First-principles data

Sr3V2O8 (space group R-3m); LDA+U; calculated direct gap Eg,dir: 4.131 eV [observed: band gap 3.45 eV (powder, 295 K, UV-visible diffuse reflectance)]
AsTaTe (space group Immm, No. 71); r²SCAN; V/N: 21.2 Å^3/atom
Ca2F2Te (space group P-3m1, No. 164), -0.5% biaxial strain in the (11-20) plane; r²SCAN; average electron effective mass: 0.55 m_e
BrISn (space group Pnma, No. 62), +0.5% biaxial strain in the (001) plane; r²SCAN+rVV10; V/N: 34.4 Å^3/atom
GeRh4TiZn2 (space group P4/mmm, No. 123), -2% biaxial strain in the (001) plane; HSE06 (remark: doubtful); strain energy per atom: 9.695 meV atom⁻¹
SSe7Sn3Ti (space group Pm, No. 6), -2.4% biaxial strain in the (001) plane, other dimensions held; r²SCAN+rVV10; power reflection coefficient at 589 nm: 30.09 %; refractive index at 589 nm: 3.176; extinction coefficient at 589 nm: 0.856; refractive index at 193 nm: 1.989; extinction coefficient at 193 nm: 2.374
F6Li2MoNa (space group R-3, No. 148); HSE06; direction-averaged hole mass mh (harmonic mean): 8.702 m_e; largest atomic spin magnetic moment: 2.621 μB
CoFe6Mn (space group P4/mmm, No. 123); SevenNet-l3i5 (machine-learned potential); elastic constant C44: 112.3 GPa; Poisson's ratio (Hill): 0.293; longitudinal wave speed cL in a polycrystal: 5.036 km/s; transverse elastic wave velocity in the polycrystal: 2.726 km/s; Debye temperature (elastic): 401.9 K
BeCuSe2 (space group I-42d, No. 122), -1% uniaxial strain along [110]; GGA-PBEsol; density of states N(E) averaged over approximately EF ± 0.2 eV: 0.658 states/eV per atom; strain energy per atom: 0.431 meV atom⁻¹; uniaxial stress σ (positive in tension): -0.654 GPa
Co5Ge6Pd3Sn2Sr4 (space group Fmm2, No. 42); GGA-PBEsol (remark: doubtful); total magnetic moment per atom: 0.08 μ_B/atom
In2TeSe (space group P-3m1); HSE06+D3(BJ); calculated band gap Eg: 0.92 eV
AlLaO6Pt (space group P312, No. 149); r²SCAN; unit-cell edge length a: 5.075 angstrom; unit cell dimension c: 5.214 angstrom; D_calc: 6.525 g cm⁻³; mean nearest-neighbor separation: 1.962 angstrom
Cu4MnNiGe2S8 (space group Amm2); r²SCAN; density of states N(E) averaged over approximately EF ± 0.4 eV: 0.307 states/eV per atom; spin polarization near EF: 2.33 %; largest atomic spin magnetic moment: 4.105 μB
YRh2Zn3 (space group P6/mmm); HSE06; calculated band gap Eg: 0.00 eV
H7NSSi2 (space group Cc, No. 9), +0.75% biaxial strain in the (001) plane; SCAN (remark: doubtful); direction-averaged hole mass mh (harmonic mean): 1.844 m_e
Cd4Fe5Mn (space group P4/mmm, No. 123), on the lattice of MnFe5Ga4; HSE12; density of states N(E) averaged over approximately EF ± 0.2 eV: 0.275 states/eV per atom; spin polarization near EF: -26.52 %; largest atomic spin magnetic moment: 3.072 μB